At the N12-SX level, a (110) film of LiCl (about 12 Å thick, with Cu for the outermost Li) shows a theoretical minimum vertical band gap of 4.444 eV.

At the HISS+SOC level, the (010) surface plane of Na4TlI5 (Immm) (13.2 Å film) shows a theoretical minimum vertical band gap of 3.955 eV.

According to HSE06+D3, Hf3TiS2Se6 (C2) has a theoretical minimum vertical band gap of 0.957 eV.

At the HSE06 level, a (110) film of MgGeO3 (about 8 Å thick, with S for the outermost O) shows a theoretical minimum vertical band gap of 1.798 eV.

At the HSE06 level, NaGeBiTe3 (P3m1) shows a theoretical minimum vertical band gap of 1.588 eV.

At the r2SCAN level, the (100) surface plane of ordered SrMg0.5Zn0.5Bi2 (I-4m2) (4.5 Å film) shows a theoretical minimum vertical band gap of 0.563 eV.

At the r2SCAN level, hexagonal lanthanum oxysulfide shows a theoretical minimum vertical band gap of 3.592 eV.

According to LDA, a two-dimensional (2D) nanosheet of ordered GaSe0.5S0.5 (R3m) (2 layers) has a theoretical minimum vertical band gap of 1.799 eV.

At the r2SCAN level, the (11-20) surface of CsRbO (R3m) (10.3 Å film) shows a theoretical minimum vertical band gap of 1.018 eV.

According to HISS, the (001) surface of CsHg2GaSe4 (I222) (13.7 Å film) has a theoretical minimum vertical band gap of 2.939 eV.

At the HISS level, the (001) surface plane of ScBiO3 (P21/c) (15.0 Å film) shows a theoretical minimum vertical band gap of 4.610 eV.

According to HSE06, the (11-20) surface plane of LaAgPb (P63mc) (4.9 Å film) has a theoretical minimum vertical band gap of 0.691 eV.

According to LDA, ordered Cs0.5Li0.5CuBr2 (I222) has a theoretical minimum vertical band gap of 2.641 eV.

According to HSEsol, the (100) surface plane of AgCuAl2Te4 (I-42m) (15.2 Å film) has a theoretical minimum vertical band gap of 1.289 eV.

According to HSE06, the (010) surface plane of CaLaCuTe3 (P21/m) (8.6 Å film) has a theoretical minimum vertical band gap of 2.072 eV.

At the HSE06 level, the (11-20) surface of ZnGa4As4S (R3m) (6.0 Å film) shows a theoretical minimum vertical band gap of 1.183 eV.

At the r2SCAN+D3(BJ) level, Ag2TeI6 (P-31m) shows a theoretical minimum vertical band gap of 1.304 eV.

Experiment gives bulk Ba2Cu2Cd2S5 (C2/m) a band gap of 2.21 eV (UV-vis diffuse reflectance). According to r2SCAN, the (100) surface plane of Ba2Cu2Cd2S5 (C2/m) (13.2 Å film) has a theoretical minimum vertical band gap of 1.512 eV.

At the LDA level, the (10-11) surface plane of Ti2Se3 (R-3c) (7.8 Å film) shows a theoretical minimum vertical band gap of 0.227 eV.

According to HSE06, the (11-20) surface plane of ordered ZnS0.75Te0.25 (R3m) (7.8 Å film) has a theoretical minimum vertical band gap of 2.819 eV.

According to HSEsol, the (11-20) surface of AuCoS2 (P63/mmc) (8.3 Å film) has a theoretical minimum vertical band gap of 1.199 eV.

According to HLE16, a two-dimensional (2D) nanosheet of ordered Sb2S0.5Te2.5 (C2/m) (2 layers) has a theoretical minimum vertical band gap of 0.843 eV.

At the SCAN level, the (001) surface plane of Al2GeO5 (Cmcm) (9.4 Å film) shows a theoretical minimum vertical band gap of 4.715 eV.

At the r2SCAN+rVV10 level, the (110) surface plane of lead(IV) oxide (PbO2) (C2/m) (8.8 Å film) shows a theoretical minimum vertical band gap of 0.626 eV.